Computed values

Hg6Se5Te in P3m1, No. 156, neutral Hg-site vacancy (V_{Hg}) (site 3 of 6), 36-atom simulation cell; GGA-PBE (remark: doubtful); total spin magnetic moment of the cell 0.179 μB; largest on-site spin moment 0.016 μB
Ti4CN(1 0 0) in I-4m2, No. 119, 8.3 Å thick film; LDA; density of states within about 0.2 eV of the Fermi energy 0.579 states/eV per atom
YLuO3 in R32, No. 155, neutral O-site vacancy (V_{O}) (site 1 of 2), 30-atom simulation cell; HSE06; calculated largest energy gap near the Fermi level 3.427 eV; calculated occupied-unoccupied gap 2.081 eV
MgZn5O6 in P3m1, No. 156, neutral O self-interstitial (O_{i}), 36-atom supercell, referenced to the pure elements; SevenNet-l3i5 (machine-learned potential); formation energy 1.87 eV
Hf2TiS3Se3 in Cm, No. 8; HSE06; calculated minimum direct band gap 1.064 eV
Ga2AlAs3 in Imm2, No. 44; GGA-PBE; calculated largest energy gap near the Fermi level 0.666 eV; calculated occupied-unoccupied gap 0.666 eV
FeCo2Pt(1 1 0) in Pmmm, No. 47, 4.2 Å thick film; GGA-PBEsol; net spin moment 1.67 μB per atom
1T-PtTe2(10-10), 14.0 Å thick film; GGA-PBE; surface energy σ 0.52 J/m2
Pt3Pd2 in C2/m, No. 12, Li-on-Pd substitution (Li_{Pd}), 1 in every 12 substituted; GGA-PBEsol; density of states within about 0.4 eV of the Fermi energy 1.387 states/eV per atom
Ti3Pd5 in P4/mmm, No. 123, Au-on-Pd substitution (Au_{Pd}) (next to 5 Pd and 5 Ti), 1 in every 20 substituted; GGA-PBE; density of states within about 0.4 eV of the Fermi energy 0.794 states/eV per atom
Cs2PtC2 in P-3m1, (11-20) surface, 8.6 Å film; PET-OMat-S (machine-learned potential); surface energy σ 0.25 J/m2
stishovite (SiO2) in P42/mnm, (110) surface, 5.9 Å film; HSE06@PBE; calculated bandgap 6.00 eV [observed: bulk SiO2 (P42/mnm): optical gap 8.75 eV (single crystal, 290 K, optical absorption threshold)]
ZnCdS2 in P-4m2, No. 115; GGA-PBEsol; shear modulus (VRH average) 24.09 GPa; Young's modulus (Voigt–Reuss–Hill average) 64.83 GPa; mixing enthalpy with respect to F-43m CdS and F-43m ZnS 16.12 meV per atom; ν_VRH 0.345; aggregate compressional wave velocity V_P 4.708 km/s; shear sound speed (polycrystalline) 2.288 km/s
1T-SnSSe, free-standing 2D crystal, 2-layer; r2SCAN+D3(BJ) (remark: doubtful); CBM depth below vacuum 5.54 eV
BiSbSe2Te, free-standing 2D crystal; PBE0@PBE; valence band maximum below the vacuum level 6.11 eV
CoNiSi4(1 0 1) in P4/mmm, No. 123, 9.2 Å thick film; LDA (remark: doubtful: it includes the strain energy of another functional's geometry); surface energy σ 1.68 J/m2
InGaSe3 in R3m, No. 160; PBE+D3(BJ); a-axis lattice constant 3.934 Å; c-axis length 28.41 Å; D_calc 5.513 g cm⁻³; mean nearest-neighbor separation 2.519 Å; avg. interlayer spacing 9.471 Å
Si2CGe in P3m1, No. 156; GGA-PBE (remark: doubtful: it includes the strain energy of another functional's geometry); formation enthalpy 0.38 eV per atom
Si3GeC2 in C2; GFN1-xTB (tight binding) (remark: doubtful: it relaxed to a cell whose proportions differ from the given one's by over 8%); density of states within about 0.4 eV of the Fermi energy 0.158 states/eV per atom; mixing enthalpy with respect to Imm2 SiGe and Imm2 SiC 63.99 meV per atom
In2GaAlO6 in P-6m2, No. 187, Sn-on-Al substitution (Sn_{Al}), 1 in every 4 substituted; MACE-MPA-0+D3(BJ) (machine-learned potential); energy of substitution 4.10 eV
ZnSiCS, slab cut parallel to the (11-20) plane, ≈8-Å-thick layer with the outermost S substituted by O, indices in the ordered crystal's lattice basis; HSE06@PBE; calculated minimum direct band gap 1.398 eV
Cu3Au-type PtCu3; GGA-PBE; a-axis lattice constant 3.730 Å [observed: a = 3.682 Å (ordered Cu3Au type)]
CeCo2Si2(1 0 0) in I4/mmm, No. 139, 7.8 Å thick film; r2SCAN+rVV10; vacuum work function 4.20 eV
TiVO4 in Pmn21, (100) surface, 3.7 Å film; GGA-PBEsol; vacuum work function 4.58 eV